Q: What does r²SCAN+D4 give for CdCN2 [R-3m]?
A: The V/N is 13 Å^3/atom.
Experimentally, it has a volume of 13.10 Å³/atom (diffraction).

Q: What does DFT (PBE) give for Sc2TcAl [Fm-3m]?
A: The V/N is 18 Å^3/atom.